Simulation summary

Rh6Sn4B in P63/mmc, #194
functional: DFT-r2SCAN
magnetization M: 0.00 μB/atom

MnSnF6 in R-3, #148
functional: DFT-r2SCAN
modulus of rigidity: 20 GPa
Young's modulus: 43 GPa

rock-salt GaTe in Fm-3m, #225
functional: DFT-r2SCAN
magnetization M: 0.00 μB/atom

ZnSe in P63mc
functional: DFT-HSE06
average volume per atom: 23.2 Å³/atom
measured: ZnSe (F-43m): volume = 22.55 Å³/atom (diffraction)

Sr5In2Bi6 in Pbam, #55
functional: DFT-r2SCAN
magnetization M: 0.00 μB/atom

Hf5ZrC4 in C2/m, #12
functional: linear response in r²SCAN
electron-phonon coupling strength: 1.19

CaPd2As(301) in Pnma, #62
functional: DFT-r2SCAN
surface formation energy: 0.91 J m-2

InSiS3 in P-31m, #162
functional: r²SCAN+rVV10
bulk modulus: 36 GPa

Ni2InSbO6 in R3, gap: HSE06, wavelength: 589, thickness: 500
functional: r²SCAN+U with independent particles and HSE06's gap
polarization anisotropy of the absorption onset: 0.10 eV
abs. coeff. (589 nm): 0.00 per μm
photovoltaic efficiency limit for an absorber thickness of 500 nm: 1.7 %
independent-particle electronic dielectric constant: 4.14
Abbe number Vd: 25.6

Cu2Al2TeSe3 in C2, #5
functional: r²SCAN+rVV10
D_calc: 4.99 g/cc
decomposition energy ΔEd (compound minus competing phases): 15 meV per atom
energy of cohesion: 3.93 eV atom⁻¹

ZnBe3Se4 in R3m
functional: DFT-HSE06
average volume per atom: 18.5 Å³/atom

Ti2Ta3Mo4 in I4/mmm, #139
functional: DFT-r2SCAN
D_calc: 11.36 g/cc
decomposition energy ΔEd (compound minus competing phases): 30 meV per atom
energy of cohesion: 6.30 eV atom⁻¹
density of states at the Fermi energy: 0.82 per eV per atom

Ni2PtSi4 in R-3m
functional: DFT-r2SCAN
calculated E_gap: 0.00 eV

CuAlSnSe4 in I-4, #82
functional: r²SCAN+rVV10
average volume per atom: 24.6 Å³/atom

GdTe3 in Cmcm, #63
functional: r²SCAN+rVV10
largest atom-resolved magnetic moment: 7.07 μ_B
volume magnetization μ0M: 0.00 T
unsigned degree of spin polarisation at EF: 0.00 %
energy by which FM order is favored over the best competing order: -4 meV per magnetic atom

YAs5O14 in Pnma, #62
functional: DFT-r2SCAN
magnetization M: 0.00 μB/atom

CaMgO2 in R-3m, #166
functional: r²SCAN+U
average volume per atom: 11.5 Å³/atom

NiAs-type ScTe(10-11)
functional: r²SCAN+rVV10
E_vac − EF: 2.66 eV

CaNi2Ge2 in I4/mmm, #139
functional: a learned potential, quasi-harmonic to first order, on a structure that the potential relaxed and DFT didn't
orientationally averaged coefficient of linear thermal expansion α at 300 K from a machine-learned interatomic potential: 14.3 10⁻⁶/K
average Grüneisen parameter at 300 K from a machine-learning potential: 1.69
thermal pressure coefficient αK_T at 300 K (MLIP): 4.00 MPa/K
linear thermal expansion coefficient along the a axis at 300 K from a machine-learning potential: 22.1 10⁻⁶/K
MLIP-predicted axial thermal expansion coefficient αb at 300 K: 22.1 10⁻⁶/K
thermal expansion coefficient along the c axis at 300 K from a machine-learned potential: -1.1 10⁻⁶/K

orthorhombic CaHfO3 in Pnma, #62, gap: HSE06, wavelength: 589, thickness: 500
functional: r²SCAN with independent particles and HSE06's gap
polarization anisotropy of the absorption onset: 0.13 eV
abs. coeff. (589 nm): 0.00 per μm
photovoltaic efficiency limit for an absorber thickness of 500 nm: 0.0 %
independent-particle electronic dielectric constant: 3.82
Abbe number Vd: 45.3

Hf4GaN2 in P63/mmc, #194
functional: DFT-r2SCAN
D_calc: 12.47 g/cc
decomposition energy ΔEd (compound minus competing phases): 118 meV per atom
energy of cohesion: 6.65 eV atom⁻¹
density of states at the Fermi energy: 0.34 per eV per atom

Pd6Si(100) in Cmcm, #63
functional: DFT-r2SCAN
surface formation energy: 1.54 J m-2

Ba2W2N5(111) in C2/m, #12
functional: DFT-r2SCAN
surface formation energy: 0.70 J m-2

Ti4CO in I41md
functional: r²SCAN, with independent particles
Im(ñ) of the film at 248 nm: 2.39
n_film(248 nm): 1.82

Sr3Ga3N5 in P-1, #2
functional: DFT-r2SCAN
magnetization M: 0.00 μB/atom

IrSbSe4 in P-1
functional: DFT-HSE06
calculated E_gap: 0.99 eV

K2NiF4-type Ba2SnO4
functional: DFT-HSE06
calculated E_gap: 4.37 eV

CoOsS4 in P21/c, #14
functional: DFT-r2SCAN
D_calc: 7.14 g/cc
decomposition energy ΔEd (compound minus competing phases): 10 meV per atom
energy of cohesion: 4.58 eV atom⁻¹
density of states at the Fermi energy: 0.18 per eV per atom

MgZnTi2O6 in R3
functional: r²SCANh
ΔEf: -2.98 eV atom⁻¹

V6MoMn in P4/mmm, #123
functional: DFT-r2SCAN
hyperbolic bandwidth: 0.00 eV
chroma: 6
L*: 82
CIELAB a*: -1
yellowness (b*): 6
minimum principal-axis plasma energy ħω_p,min: 4.04 eV

Bi2WO6 in C2/m, #12
functional: DFT-HSE06
birefringence at 248 nm from the HSE06 band structure: 0.245
refractive index n at 248 nm from the HSE06 band structure: 3.20

Cu3Ga3SnSe8 in P-4, #81
functional: DFT-r2SCAN
bulk modulus: 52 GPa